Computed values

## Ag<sub>2</sub>HgSnSe<sub>2</sub>Te<sub>2</sub> (Fmm2), Bi<sub>Hg</sub> defect, 1 in 4
mBEEF results
density of states within about 0.4 eV of the Fermi energy: 0.144 states/eV per atom

## cupric molybdate-III (P-1)
r²SCAN0 results
remark: not the ground state
theoretical max. energy gap near E<sub>F</sub>: 4.049 eV
theoretical gap between the highest occupied and lowest unoccupied levels: 4.049 eV
largest local magnetic moment (spin contribution): 0.811 Bohr magnetons

## barium orthovanadate (Ba<sub>3</sub>V<sub>2</sub>O<sub>8</sub>) (R-3m), Zr<sub>Ba</sub> defect (6-fold site), 16.7% Zr
evGW0@r²SCAN results
remark: doubtful: the cells may differ in a second way, such as a distortion that only some of them made, so their differences needn't come from the stated change
theoretical max. energy gap near E<sub>F</sub>: 3.274 eV
theoretical gap between the highest occupied and lowest unoccupied levels: 3.274 eV
experiment: undoped Ba3V2O8 (R-3m): band gap 3.8 eV (powder, diffuse reflectance)

## Ba3WO5Cl2 (P21/m)
HSE06 results
theoretical max. energy gap near E<sub>F</sub>: 5.218 eV
theoretical gap between the highest occupied and lowest unoccupied levels: 5.218 eV

## NaGaSi (11-20) surface (P6<sub>3</sub>/mmc), 6.1 Å film
HSE06 results
remark: doubtful: the gap is so narrow that the bands may be crossed or inverted
theoretical lowest direct band-gap energy E<sub>dir</sub>: 0.390 eV

## Ta<sub>2</sub>MoGe<sub>2</sub>Si<sub>4</sub> (001) surface (C2), 6.6 Å film
HISS+SOC results
density of states within about 0.2 eV of the Fermi energy: 0.512 states/eV per atom

## Nb<sub>3</sub>Au<sub>2</sub> (I4/mmm), Pb<sub>Au</sub> defect, 1 in 10
r2SCAN results
density of states within about 0.4 eV of the Fermi energy: 0.568 states/eV per atom

## Sc4Pt2PdAg (R-3m), neutral Sc vacancy (8-fold site), 32-atom cell, from the pure elements
PBEsol results
E<sub>form</sub>: 2.10 eV

## CsZnCd<sub>3</sub>PAs<sub>2</sub> (Fmmm)
SevenNet-l3i5 (machine-learned potential) results
ΔE<sub>f</sub>: -0.24 eV per atom

## Y<sub>2</sub>Ru<sub>3</sub>CoSi<sub>4</sub> (P-4m2), Y<sub>i</sub><sup>×</sup> defect, 30-atom cell, from the pure elements
BEEF-vdW results
remark: doubtful: it includes the strain energy of another functional's geometry
E<sub>form</sub>: 5.88 eV

## YFeF<sub>6</sub> (001) surface (Fm-3m), 8.2 Å film
HISS results
EA: 4.93 eV

## D019 Ti3Sn (P63/mmc)
HSE06 results
density of states within about 0.4 eV of the Fermi energy: 0.780 states/eV per atom

## ScIrAu2 (P4/mmm), La substituting for Sc, 1 in 8
PBEsol results
density of states within about 0.4 eV of the Fermi energy: 0.191 states/eV per atom

## RuFeP4 (P2/m)
r²SCAN+rVV10 results
remark: doubtful
hole effective mass m<sub>h</sub>* harmonically averaged over directions: 0.615 m_e

## HfTi<sub>2</sub>GeO<sub>8</sub> (Pmm2)
MS-B86bl results
theoretical max. energy gap near E<sub>F</sub>: 2.304 eV
theoretical gap between the highest occupied and lowest unoccupied levels: 2.304 eV

## WNi7 (P-6m2), neutral W-on-Ni antisite (site 3 of 3), 24-atom cell
r2SCAN results
average displacement of first-nearest-neighbor atoms away from the defect site: 0.033 angstrom
maximum host-atom displacement: 0.070 angstrom

## Mn<sub>2</sub>InTaO<sub>6</sub> (R3), Ta<sub>In</sub><sup>×</sup> defect, 40-atom cell, from the pure elements
r2SCAN results
E<sub>form</sub>: -0.50 eV

## TaNbGe (001) surface (Pnma), 16.9 Å film
r²SCAN+SOC results
density of states within about 0.2 eV of the Fermi energy: 0.470 states/eV per atom

## Nb<sub>4</sub>VMn<sub>5</sub> (P4/mmm)
PBEsol results
elastic constant C<sub>33</sub>: 460.4 GPa
elastic constant C<sub>44</sub>: 66.36 GPa
ν (Hill average): 0.325
longitudinal sound velocity v<sub>l</sub> (polycrystalline): 6.544 km/s
transverse acoustic velocity v<sub>T</sub> in polycrystalline form: 3.334 km/s
Θ<sub>D</sub> (elastic): 468.3 K

## AgCuIn<sub>2</sub>Te<sub>4</sub> (I-42m)
HSE06 results
ΔE<sub>f</sub>: -0.42 eV per atom

## In<sub>2</sub>GaPSb<sub>2</sub> (100) surface (I-4m2), 4.4 Å film
HISS results
EA: 3.72 eV

## Mg2Sc2MnS6 (C2/m), (110) surface, 15.7 Å film
HSE06 results
ionization potential: 5.98 eV

## ordered Y<sub>3</sub>In<sub>0.75</sub>Al<sub>0.25</sub> (P4/mmm), In<sub>Y</sub><sup>×</sup> defect (site 5 of 5), 32-atom cell, from the pure elements
PBEsol results
E<sub>form</sub>: -0.50 eV

## AgBi<sub>3</sub>O<sub>4</sub>Br<sub>2</sub> (Amm2)
vdW-DF2 results
remark: doubtful
hole effective mass m<sub>h</sub>* harmonically averaged over directions: 3.637 m_e

## Pd<sub>7</sub>Cu<sub>5</sub> (C2/m)
MACE-MPA-0 (machine-learned potential) results
remark: without LO-TO splitting
top zone-centre optical mode: 211 cm⁻¹

## RbBi2 (Fd-3m), K substituting for Rb, 25% K
r2SCAN results
remark: doubtful: the k-mesh, or the interpolation on it, may be too coarse
a: 9.632 angstrom
average of the 16 shortest interatomic distances from the doping site: 3.997 angstrom
atomic volume change ΔΩ/Ω<sub>0</sub>: 0.868 %

## K<sub>2</sub>LiBO<sub>3</sub> (P1), N<sub>O</sub> defect (site 3 of 3), 1 in 18
PBEsol results
theoretical gap between the highest occupied and lowest unoccupied levels: 1.076 eV

## Zr<sub>4</sub>GaN<sub>3</sub> (P6<sub>3</sub>/mmc), Vac<sub>Zr</sub><sup>×</sup> defect (3-fold site), 48-atom cell
r2SCAN results
density of states within about 0.4 eV of the Fermi energy: 0.301 states/eV per atom

## Mg2Y2Cu (Ibam), (010) surface, 13.5 Å film
SevenNet-0 (machine-learned potential) results
γ<sub>surf</sub>: 0.55 J/m²

## zirconium(IV) oxide (ZrO<sub>2</sub>) (C2/m)
r2SCAN results
ΔE<sub>f</sub>: -3.62 eV per atom
experiment: ZrO2 (baddeleyite, P21/c): formation enthalpy -1100.6 kJ/mol (298 K)

## Au3In3BiSb2 (P3m1), (11-20) surface, 6.9 Å film
HSE06 results
remark: doubtful
density of states within about 0.2 eV of the Fermi energy: 0.180 states/eV per atom

## CoNi<sub>2</sub>Sn<sub>4</sub> (110) surface (C2/m), 7.6 Å film
r²SCAN+rVV10 results
workfunction: 4.60 eV